Calculated properties

Crystal & Space group & System & Functional & Remark & Result & measured \\
\hline
intermetallic EuGa4 & I4/mmm & - & r2SCAN & - & density of states within about 0.2 eV of the Fermi level 0.285 states/eV per atom; spin polarisation near the Fermi level 39.57 %; largest spin moment on one atom 6.902 μB & - \\
MgBeSe2 (magnesium beryllium selenide) & P3m1 & (11-20) face, 5.8 Å thick film & r2SCAN & - & surface energy 0.4 J/m² & - \\
intermetallic La3Y2Sn3 & P6_3/mcm & neutral yttrium interstitial (Y_i), 32-atom supercell & r2SCAN+rVV10+SOC & - & density of states within about 0.4 eV of the Fermi level 0.867 states/eV per atom & - \\
intermetallic PdNiCu2 & R-3m & (10-10) face, 4.5 Å thick film & HISS & doubtful & work function 4.5 eV & - \\
Cs2 H5 N1 & Cm & - & PBEsol & - & lowest optical phonon at the zone centre (negative if imaginary) 40.62 cm⁻¹; mean electronic relative permittivity 2.968; long-wavelength refractive index (mean over directions) 1.723 & - \\
mercuric telluride (HgTe) & F-43m & germanium dopant on a tellurium site (Ge_Te), 1 out of 27 & LDA & - & largest spin moment on one atom 0.000 μB & - \\
Pd4BiAs3 (palladium bismuth arsenide) & Imm2 & - & PBEsol & without LO-TO splitting & highest zone-center phonon frequency 237 cm⁻¹ & - \\
AgZnGaS3 (silver zinc gallium sulfide) & Cm & (010) face, 3.8 Å thick film & PBEsol & - & ionization potential 5.8 eV & - \\
Br5 Cl1 Cs2 Ir1 & I4mm & neutral chlorine-on-bromine antisite defect (Cl_Br) (site 2 of 2), 36-atom supercell, referenced to the pure elements & PBEsol & - & formation energy -0.2 eV & - \\
nevskite (BiSe) & P-3m1 & Si substituting for Bi (site 2 of 3), 5.56% Si & HSE06 & doubtful: a missing or small moment may come from starting with too little spin, or none & net spin moment of the cell 0.000 μB; largest spin moment on one atom 0.000 μB & - \\
Sc2InN (scandium indium nitride) & Cmcm & - & r2SCAN+D3(BJ)-ATM & - & volume 17 Å³ per atom & - \\
intermetallic Ca2AgAl7 & P4mm & - & PBEsol & - & density of states within about 0.4 eV of the Fermi level 0.263 states/eV per atom & - \\
Rb3PtH5 (rubidium platinum hydride) & P4/mbm & - & LDA & - & calculated widest gap near the Fermi level 2.410 eV; calculated gap between filled and empty levels 2.410 eV & - \\
ZrTi2Nb6 & C2/m & - & PBEsol & - & lowest optical phonon at the zone centre (negative if imaginary) 94.84 cm⁻¹ & - \\
Ba3ScNb2O9 (barium scandium niobium oxide) & P-3m1 & neutral oxygen vacancy (V_O) (next to 1 Nb and 1 Sc), 30-atom supercell, referenced to the pure elements & HSE06 & doubtful: it includes the strain energy of another functional's geometry & formation energy 6.6 eV & - \\
Ba2SnTiO6 (barium tin titanium oxide) & Fm-3m & gallium dopant on a titanium site (Ga_Ti), 1 out of 4 & mBJ & - & calculated widest gap near the Fermi level 3.382 eV; calculated gap between filled and empty levels 0.000 eV & - \\
LiSrZnF6 & P312 & (11-20) surface, 5.1 Å film & LDA & - & work function 8.8 eV & - \\
Ge2 Se1 Sn1 Te2 & Cm & - & HSE03 & - & calculated smallest direct gap 0.361 eV & - \\
beta-BiFeO3 & Pnma & (100) surface, 5.5 Å film & HSE06 & not the ground state & calculated band gap 2.4 eV & - \\
Al5P4Sb & Cm & - & PBEsol & - & calculated band gap 0.6 eV & - \\
magnesium indium selenide (MgIn2Se4) & I-4 & tellurium dopant on a selenium site (Te_Se), 1 out of 20 & r2SCAN & - & lattice constant a 5.914 Å; lattice constant c 11.70 Å; mean distance from the doped site to its 3 nearest neighbours 2.781 Å; change in volume per atom 1.240 % & - \\
HoVO4 & I41/amd & (110) surface, 5.0 Å film & HSE06 & - & calculated band gap 4.7 eV & bulk HoVO4 (I41/amd): band gap 3.79 eV (optical absorption) \\
intermetallic Mg2Au9Ag & P4/mmm & - & HSE06 & - & density of states within about 0.4 eV of the Fermi level 0.233 states/eV per atom & - \\
trirutile-type MgBi2O6 & - & titanium dopant on a magnesium site (Ti_Mg), 1 out of 4 & r2SCAN & - & substitution energy -2.8 eV & - \\
YTi3O6 (yttrium titanium oxide) & R3 & - & PBEsol & - & formation energy -3.1 eV per atom & - \\
Sr3RuO5 (strontium ruthenium oxide) & Immm & - & PBEsol & doubtful & formation energy -2.3 eV per atom & - \\
ordered In0.75Ga0.25P & R3m & - & PBEsol & - & calculated widest gap near the Fermi level 0.485 eV; calculated gap between filled and empty levels 0.485 eV & In0.75Ga0.25P (P63mc): band gap 1.6 eV (nanostructure, 10 K, photoluminescence assigned to band-to-band emission) \\
Ti2AgAl3 & P3m1 & Mn substituting for Ti (site 2 of 2), 1 in 8 & HSE06 & doubtful: the cells may be in different spin or electronic states, so their differences needn't come from the stated change & density of states within about 0.4 eV of the Fermi level 0.405 states/eV per atom & - \\
Mn2ReCdGe2 (manganese rhenium cadmium germanide) & Cccm & - & PBEsol+DMFT & - & largest lasting moment of a d shell in the paramagnet 3.126 μB; largest instantaneous moment of a d shell 3.353 μB & - \\
paraguanajuatite (bismuth(III) selenide) & - & yttrium dopant on a bismuth site (Y_Bi), 1 out of 14 & mBEEF & doubtful: it includes the strain energy of another functional's geometry & substitution energy -4.5 eV & - \\
Ti6PtIn & Pm-3 & neutral O interstitial, 32-atom cell, from the pure elements & r2SCAN+D3(BJ)-ATM & doubtful: it includes the strain energy of another functional's geometry & formation energy -4.5 eV & - \\
ordered W0.5Mo0.5STe & Pm & neutral tungsten vacancy (V_W) (site 1 of 2), 24-atom supercell, referenced to the pure elements & r2SCAN+rVV10 & - & formation energy 3.5 eV & - \\